Within r2SCAN-L, CaRuRhP2 [I-4m2] (keeping the SrRuRhP2 lattice) is found to have a density of states N(E) averaged over approximately EF ± 0.2 eV of 0.333 states/eV per atom. ordered In0.8Al0.2Sb [I-4m2] (shear strain of +0.75% between the [110] and [001] directions) was studied in r2SCAN (remark: without LO-TO splitting), where its top zone-centre optical mode equals 305 cm⁻¹. Within WC, Ca2SnSe3 [P-3m1] is found to have a calculated smallest direct gap of 1.180 eV. Within HSE06, BaMgS2O8 [P-3m1] is found to have a volume per atom of 14.1 Å³/atom. YScCS [P-3m1] was studied in HSE06 (remark: doubtful), where its calculated E_gap equals 0.56 eV. Within HSE06, Ni2AuGa [P4/mmm] is found to have a density of states N(E) averaged over approximately EF ± 0.2 eV of 0.175 states/eV per atom and a ⟨vF⟩ of 4.615 10⁵ m/s. Cr2FeAl [Pmmm] (ε_biax = -1.2% in the (001) plane) was studied in PET-OMat-S (machine-learned potential), where its volume per atom equals 11.8 Å³/atom. Within HSE06, HfWCu4 [F-43m] (remark: doubtful) is found to have an arithmetic mean of the Voigt and Reuss shear moduli of 70.79 GPa, a Young's modulus (Voigt–Reuss–Hill average) of 184.0 GPa, a second-order elastic constant C11 of 250.5 GPa, a second-order elastic constant C12 of 104.5 GPa, a second-order elastic constant C44 of 69.35 GPa and a VRH Poisson's ratio of 0.300. Al4AsBi3 [R3m] was studied in r2SCAN, where its density of states N(E) averaged over approximately EF ± 0.2 eV equals 0.023 states/eV per atom. Within mBEEF, ZrPt8 [I4/mmm] is found to have a density of states N(E) averaged over approximately EF ± 0.4 eV of 0.822 states/eV per atom. Within HSE06, cesium tantalate [Cmmm] is found to have a calculated E_gap of 3.33 eV. Measurements on unstrained Ba2WO5 (Pnma) find a band gap of 3.9 eV (powder, UV-vis diffuse reflectance). Ba2WO5 [Pnma] (uniaxial strain ∥ [100]: +2.4%) was studied in HSE06, where its calculated smallest direct gap equals 4.348 eV. Within r2SCAN, Ca3As2P [P-62m] (uniaxial strain ∥ [0001]: +0.75%) is found to have a cell parameter a of 7.769 Å, a c lattice constant of 5.892 Å, a ρ_calc of 3.246 g/cm3, an average distance from each atom to its closest neighbor of 2.708 Å, a minimum first-shell distance around As of 2.545 Å and a longest center-to-vertex distance in the As coordination polyhedron of 2.545 Å. Cd6Zn2SSe7 [P3m1] (+4.5% biaxial strain in the (0001) plane) was studied in HISS, where its calculated smallest direct gap equals 1.987 eV, its E(ε) − E(0) equals 30.82 meV atom⁻¹ and its average in-plane stress (tensile positive) equals 3.926 GPa. Within HSE06, KHF2 [R-3m] is found to have a calculated E_gap of 8.67 eV. Within PBEsol, HfRuAl2 [F-43m] (remark: without LO-TO splitting) is found to have a top zone-centre optical mode of 336 cm⁻¹. Within PET-OMAD-S (machine-learned potential), BiInTe2 [R-3m] is found to have a volume per atom of 31.8 Å³/atom. AuGa4AlSb6 [P3m1] was studied in r2SCAN, where its enthalpy of formation equals -0.16 eV/atom. Within HSE06, AlGa3P2Sb2 [C2] is found to have a largest normal-mode wavenumber at the simulation cell's Brillouin-zone center of 424.9 cm⁻¹ and a ΔE_mix vs. I-42d Al2PSb and I-42d Ga2PSb of 2.073 meV atom⁻¹. Within rev-vdW-DF2, MoCuNi2 [I4/mmm] (keeping the MoPtNi2 lattice) is found to have a density of states N(E) averaged over approximately EF ± 0.2 eV of 1.305 states/eV per atom, a ⟨vF⟩ of 1.737 10⁵ m/s and a highest spin moment of any atom of 0.000 Bohr magnetons. Cu2Al7 [P-31m] was studied in PBEsol (remark: doubtful), where its density of states N(E) averaged over approximately EF ± 0.2 eV equals 0.329 states/eV per atom. Experimentally, AgMnO2 (C2/m) has a band gap of 1.43 eV (powder, indirect optical transition). AgMnO2 [C2/m] was studied in MS-PBEl (remark: not the ground state), where its calculated E_gap equals 0.37 eV. ordered CsPbI1.5ClBr0.5 [Amm2] was studied in PET-OMat-S (machine-learned potential) (remark: doubtful: the cell and its end members may not have kept one structure), where its ΔE_mix vs. Amm2 Cs2Pb2Cl5Br and Amm2 Cs2Pb2I5Br equals 8.616 meV atom⁻¹. Pt4AuCu [P4/mmm] was studied in PBEsol, where its enthalpy of formation equals -0.02 eV/atom.